Computed values

Zn4Te3S (Cm), +3% strain along the [010] axis, no transverse cell relaxation by HSE06@PBE => calculated band gap 1.4 eV
PbHgZn2Te4 (Cm) by GGA-PBE => calculated band gap 0.9 eV
zinc-blende AlP (F-43m) by HSE06@PBE => calculated band gap 2.3 eV [expt.: band gap = 2.5 eV (0 K)]
gamma-Li3PO4 by GGA-PBEsol => calculated band gap 5.8 eV [expt.: optical gap = 8.37 eV (single crystal, 78 K, optical absorption edge at K = 100 cm-1)]